V2Sn (I4/mmm), (101) surface, 6.1 Å film by DFT (r2SCAN) => near-Fermi-level density of states (DOS, window half-width ≈ 0.2 eV) 0.885 states/eV per atom
Ba2Ag2SeTeF2 (P4mm), Br substituting for Se, 1 in 4 by DFT (r2SCAN) => substitution energy 0.65 eV
CuPtSb(001) (No. 64), slab thickness = 9.7 Å by hybrid DFT (HSE06) => calculated band-gap energy 0.00 eV
La$_{2}$PtSe (No. 166) by hybrid DFT (HSE06) => calculated band-gap energy 0.00 eV
SnSi4Ge5 (R3m), Ga substituting for Si (site 1 of 4), 1 in 16 by r²SCAN+SOC => near-Fermi-level density of states (DOS, window half-width ≈ 0.4 eV) 0.085 states/eV per atom
PbBiO2Cl (Cmcm), (110) surface, 10.2 Å film by hybrid DFT (HSE06) => calculated band-gap energy 3.33 eV [measured: PbBiO2Cl (Cmcm): optical gap 2.45 eV (at an unstated temperature, by diffuse reflectance, on a powder)]
CoPd6Zn (P4/mmm), neutral H interstitial, 32-atom cell, from the pure elements by PET-OMat-S (machine-learned potential) => ΔE$_{f}$ -0.13 eV
Co$_{4}$InSe$_{8}$ (No. 119), $\mathrm{Te_{Se}}$ center (3-fold site), 1/16 substitution by DFT (PBEsol) => substitution energy 0.15 eV
Hf$_{2}$Mo$_{2}$C$_{3}$(001) (No. 12), slab thickness = 15.6 Å by DFT (r2SCAN) => near-Fermi-level density of states (DOS, window half-width ≈ 0.2 eV) 0.455 states/eV per atom
Pb$_{6}$SeTe$_{5}$ (No. 47), neutral $\mathrm{V_{Te}}$ center (site 3 of 3), supercell of 24 atoms by DFT (r2SCAN) => average nearest-neighbor outward relaxation at the defect site -0.136 Å, greatest distance moved by any host atom 0.517 Å
Mg$_{5}$Pt$_{6}$Al (No. 71) by DFT (r2SCAN) => volume per atom 15.2 Å³ per atom
Ag4Al3, (100) film, about 11 Å thick ({211} on the underlying cubic axes), with Li for the outermost Ag by HSE12s => near-Fermi-level density of states (DOS, window half-width ≈ 0.2 eV) 0.303 states/eV per atom
Hg$_{3}$SSe$_{2}$ (No. 8), $\mathrm{Cd_{Hg}}$ center (next to 1 S and 3 Se), 1/18 substitution by MS-PBEl (remark: doubtful: it includes the strain energy of another functional's geometry) => substitution energy -0.82 eV
pyrite-type PtN$_{2}$, $\mathrm{Ni_{Pt}}$ center, 1/16 substitution by vdW-DF-cx (remark: doubtful: it includes the strain energy of another functional's geometry) => substitution energy 0.21 eV
monoclinic VTe2 (C2/m) by HSE03 => net magnetic moment μ 0.57 Bohr magnetons per atom
juangodoyite Na$_{2}$CuC$_{2}$O$_{6}$, $\mathrm{Pb_{Na}}$ center, 1/8 substitution by DFT (r2SCAN) => net μ$_{spin}$ per cell 3 μ_B, largest atomic spin magnetic moment 0.619 μ_B
LiBaAlF$_{6}$ (No. 149), neutral $\mathrm{V_{F}}$ center, supercell of 27 atoms by DFT (r2SCAN) => average nearest-neighbor outward relaxation at the defect site 0.070 Å, greatest distance moved by any host atom 0.140 Å
Zr$_{3}$TaTe$_{8}$ (No. 166), 2D slab, 1 monolayer by r²SCAN+SOC => calculated band-gap energy 0.00 eV
Fe4Co8Si3Ge (Pm-3m) by DFT (PBEsol) => ΔH$_{f}$ -0.35 eV atom⁻¹
W2ReS5Se (Cm, #8), isolated sheet, 2 layers by r²SCAN+D3(BJ) => cleaving energy 0.49 J/m2
CaTcF$_{6}$ (No. 225) by DFT (PBEsol) => bulk modulus B$_{0}$ 62 GPa
Cr$_{2}$As(001) (No. 129), slab thickness = 12.4 Å by DFT (r2SCAN) => surface energy 0.97 J/m2
Y$_{6}$C$_{2}$N(010) (No. 12), slab thickness = 5.3 Å by r²SCAN+SOC => calculated band-gap energy 0.00 eV
ZrTi$_{2}$N$_{3}$ (No. 164) by PBEsol+DMFT => highest long-lived on-site d-electron moment in the paramagnetic (PM) phase 0.085 μ_B, maximum equal-time d-shell moment 1.415 μ_B
AlB2-type MnB2 (P6/mmm) by vdW-DF2 => near-Fermi-level density of states (DOS, window half-width ≈ 0.4 eV) 0.306 states/eV per atom, largest atomic spin magnetic moment 2.328 μ_B [measured: ordered moment 2.6 μB (powder, for Mn, neutron diffraction)]
Bi$_{3}$Se$_{3}$O(0001) (No. 176), slab thickness = 9.0 Å by r²SCAN+rVV10 => surface energy 0.31 J/m2
CdZn$_{2}$Se$_{3}$, neutral $\mathrm{V_{Cd}}$ center in a sheet, 36-atom simulation cell, with respect to the elemental phases by DFT (PBEsol) (remark: doubtful) => ΔE$_{f}$ 2.23 eV
WMo$_{3}$Se$_{3}$Te$_{5}$ (No. 1), $\mathrm{Br_{Te}}$ center (site 2 of 5), 1/10 substitution by hybrid DFT (HSE06) (remark: doubtful: it includes the strain energy of another functional's geometry) => substitution energy 0.88 eV
KBaBi, thin (11$\bar{2}$0)-oriented layer, thickness t ≈ 12 Å by N12-SX => calculated minimum direct band gap 0.153 eV
NbCoP(10$\bar{1}$0) (No. 189), slab thickness = 20.8 Å by PET-OMat-S (machine-learned potential) => surface energy 2.26 J/m2
TaNb$_{5}$As$_{2}$P$_{4}$ (No. 8), neutral $\mathrm{Ta_{Nb}}$ center (site 4 of 5), supercell of 36 atoms by SG4 => near-Fermi-level density of states (DOS, window half-width ≈ 0.4 eV) 0.245 states/eV per atom
TiSnS$_{4}$ (No. 164), neutral $\mathrm{V_{S}}$ center (site 1 of 4), supercell of 36 atoms by rVV10 => net μ$_{spin}$ per cell 1.953 μ_B, largest atomic spin magnetic moment 0.468 μ_B